1. wurtzite HgS [P63mc], (10-10) surface, 14.4 Å film: WC surface energy γ 0.3 J m⁻²
2. ordered Hf0.75Zr0.25N(100) [Imm2], film thickness 7.8 Å: PET-OMat-S (machine-learned potential) surface energy γ 1.9 J m⁻²
3. Pt [Fm-3m], (110) surface, 7.0 Å film: MACE-MPA-0 (machine-learned potential) surface energy γ 2.0 J m⁻² [observed: Pt (Fm-3m): mean surface energy = 2.49 J/m² (by extrapolating the liquid's surface tension to 0 K)]
4. NbSi6W2(001) [C2/m], film thickness 18.1 Å: PBE surface energy γ 2.5 J m⁻²
5. Al2PAs [R3m], (11-20) surface, 11.9 Å film: SevenNet-l3i5 (machine-learned potential) surface energy γ 0.8 J m⁻²
6. Mn3Al [Fm-3m], (110) surface, 8.1 Å film: SevenNet-l3i5 (machine-learned potential) (remark: not the ground state) surface energy γ 1.6 J m⁻²
7. TiW2(010) [Cmmm], film thickness 13.5 Å: r²SCAN surface energy γ 2.9 J m⁻²
8. FeSi-type CrSi(001), film thickness 11.4 Å: PBEsol (remark: doubtful) surface energy γ 2.5 J m⁻²
9. Te8WZr(100) [P422], film thickness 13.2 Å: PBE surface energy γ 0.1 J m⁻²
10. N5Sc4Y(100) [C2/m], film thickness 14.1 Å: PET-OMat-S+D3(BJ) (machine-learned potential) surface energy γ 3.3 J m⁻²
11. B4Mn2W(010) [Immm], film thickness 4.6 Å: r²SCAN (remark: doubtful: it includes the strain energy of another functional's geometry) surface energy γ 3.2 J m⁻²
12. Na3As-type AsRb3(0001), film thickness 16.3 Å: PBE surface energy γ 0.2 J m⁻²
13. CSi3(11-20) [P3m1], film thickness 8.4 Å: PBEsol surface energy γ 0.7 J m⁻²
14. CrF2(010) [P21/c], film thickness 9.3 Å: PBEsol surface energy γ 0.9 J m⁻²
15. ordered Cd0.5Hg0.5S0.5Se0.5(11-20) [R3m], film thickness 6.4 Å: PBE (remark: doubtful: it includes the strain energy of another functional's geometry) surface energy γ 0.2 J m⁻²
16. LaAsO3 [P21/m], (001) surface, 18.2 Å film: PBEsol (remark: doubtful: it includes the strain energy of another functional's geometry) surface energy γ 0.6 J m⁻²
17. BGaNP(11-20) [R3m], film thickness 9.6 Å: AM05 (remark: doubtful: it includes the strain energy of another functional's geometry) surface energy γ 1.3 J m⁻²
18. Al2CoNi(110) [P4/mmm], film thickness 4.1 Å: PET-OMat-S (machine-learned potential) surface energy γ 1.8 J m⁻²
19. rocksalt SeSn(110), film thickness 10.5 Å: PBEsol surface energy γ 0.5 J m⁻²
20. ordered ZnSe0.5Te0.25S0.25(100) [I-42m], film thickness 14.2 Å: WC (remark: doubtful: it includes the strain energy of another functional's geometry) surface energy γ 0.9 J m⁻²
21. Pt2Sn3(0001) [P63/mmc], film thickness 13.0 Å: PW91 (remark: doubtful: it includes the strain energy of another functional's geometry) surface energy γ 0.6 J m⁻²
22. CoFeMnPt(110) [P4mm], film thickness 4.0 Å: PBEsol surface energy γ 2.2 J m⁻²
23. orthorhombic tridymite (O2Si) [C2221], (110)-oriented surface, film thickness 4.4 Å: SevenNet-0+D3(BJ) (machine-learned potential) surface energy γ 0.7 J m⁻² [observed: O2Si (amorphous): mean surface energy = 0.259 J/m² (296 K, surface enthalpy, dried precipitated silica gel, heat of solution calorimetry)]
24. C-type Lu2O7Si2(110), film thickness 5.3 Å: MACE-MPA-0 (machine-learned potential) surface energy γ 1.2 J m⁻²